| Compound | Symmetry | Case | Theory | Remark | Result | experimental value |
|---|---|---|---|---|---|---|
| orthorhombic HfO₉Pb₃Ti₂ | Cmmm, orthorhombic | - | r²SCAN | - | volume 12.9 Å³/atom | - |
| trigonal S₂SeSn₂Te | P3m1, trigonal | biaxial ε_∥ = +0.75%, (0001) plane | PBE+D3(BJ) | - | strain normal to the (0001) plane -0.640 % | - |
| trigonal Cd₃S₅SeZn₃ | P3m1, trigonal | +3% uniaxial deformation along [112̄0] | PBEsol | - | computed band gap 1.05 eV | - |
| Ga2Al3As5 | R3m | - | r²SCAN | - | electron effective mass 0.10 m_e | - |
| rhombohedral C₃Sn₂Zn₂ | R3m, rhombohedral | - | LDA (VWN) | - | density of states within about 0.2 eV of the Fermi level 0.146 states/eV per atom | - |
| LiScSTe | Pmm2 | -2% biaxial strain in the (001) plane | PBEsol | without LO-TO splitting | highest zone-center phonon 438 cm-1 | - |
| tetragonal barium dioxide | I4/mmm, tetragonal | - | PET-OMat-S (machine-learned potential) | - | volume 17.3 Å³/atom | volume 16.52 Å³/atom (diffraction) |
| trigonal MoN₂Ti | P3̄m1, trigonal | - | PBE | - | formation energy -0.99 eV/atom | - |
| orthorhombic C₂NiY | Amm2, orthorhombic | (001)-plane biaxial strain: -3%, cell clamped out of plane | LAK | - | density of states within about 0.2 eV of the Fermi level 0.286 states/eV per atom; mean Fermi velocity 3.816 10⁵ m/s; energy relative to the unstrained cell 27.58 meV/atom; mean in-plane stress, positive in tension -12.68 GPa | - |
| BiMnO3 | R3m | - | PBE | - | formation energy -1.42 eV/atom | - |
| monoclinic In₃SSeTe | Cm, monoclinic | biaxial ε_∥ = +1%, (100) plane | PBE+D3(BJ) | - | hole mass (harmonic mean over directions) 0.225 m_e; energy relative to the unstrained cell 0.872 meV/atom; mean in-plane stress, positive in tension 0.443 GPa | - |
| GeC | P63/mmc | started as NiAs type | r2SCAN+D3(BJ) | - | density 6.790 g/cm³; mean distance to the nearest neighbour 2.180 Å; lattice constant a 3.043 Å; lattice constant c 5.164 Å; shortest distance from Ge to another atom 2.180 Å | - |
| rhombohedral AgFeOTe | R3m, rhombohedral | - | SCAN | not the ground state | computed band gap 0.00 eV | - |
| Cu2InGaO4 | P-3m1 | +1.2% biaxial strain in the (0001) plane | r2SCAN+rVV10 | - | computed band gap 0.55 eV | - |
| BaFe2Al9 | P6/mmm | - | PBE | - | lattice constant a 8.004 Å; lattice constant c 3.938 Å; density 3.738 g/cm³; mean distance to the nearest neighbour 2.537 Å; shortest distance from Fe to its first shell of neighbours 2.311 Å; longest distance from Fe to its first shell of neighbours 2.551 Å | a = 8.013, c = 3.934 Å (single crystal, 295 K, single-crystal XRD), density 3.64 g/cm³ (single crystal, measured density) |
| CdGeN2 | R3m | - | PBE | - | formation energy 0.34 eV/atom | - |
| quartz (silicon(IV) oxide) | P3₁21, trigonal | - | PET-MAD-S 1.6 (machine-learned potential) | - | lowest optical phonon at the zone centre (negative if imaginary) 125.7 cm⁻¹ | - |
| L11 CoPt | R3̄m, rhombohedral | -4.5% uniaxial deformation along [0001], cell otherwise fixed | MEAM (force field) | - | energy relative to the unstrained cell 32.51 meV/atom; uniaxial stress, positive in tension -17.75 GPa | - |
| monoclinic C₆Ta₅Zr | P2/m, monoclinic | - | PET-OMAD-S (machine-learned potential) | - | volume 11.2 Å³/atom | - |
| tetragonal AuInPdZr | P4mm, tetragonal | - | PBEsol | - | density of states within about 0.2 eV of the Fermi level 0.455 states/eV per atom; mean Fermi velocity 5.176 10⁵ m/s | - |
| Ga3AlO6 | Cm | +3% biaxial strain in the (001) plane, other dimensions held | PBE | - | energy relative to the unstrained cell 20.85 meV/atom; mean in-plane stress, positive in tension 10.37 GPa | - |
| trigonal Cu₂InO₄Sc | P3̄m1, trigonal | - | r²SCAN | - | volume 13.3 Å³/atom | - |
| WSSe | P-6m2 | P-6m2 order with 35% unlike pairs | PBE+D3(BJ) | - | density 8.778 g/cm³; mean distance to the nearest neighbour 2.463 Å; lattice constant a 3.215 Å; lattice constant c 24.93 Å | - |
| trigonal GdN₃Y₂ | P3̄m1, trigonal | - | MACE-MPA-0 (machine-learned potential) | - | elastic constant C44 112.2 GPa; Poisson's ratio (Hill average) 0.208; longitudinal speed of sound in a polycrystal 6.731 km/s; transverse speed of sound in a polycrystal 4.086 km/s; elastic Debye temperature 544.0 K | - |